Simulation summary

* high cristobalite (O2Si), uniaxial strain ε = -2.4% along [111]: PBEsol (remark: without LO-TO splitting) highest zone-center phonon frequency 1221 cm⁻¹ [experimental value: unstrained O2Si (rutile (stishovite), P42/mnm): highest zone-centre phonon = 967 cm⁻¹ (Raman scattering)]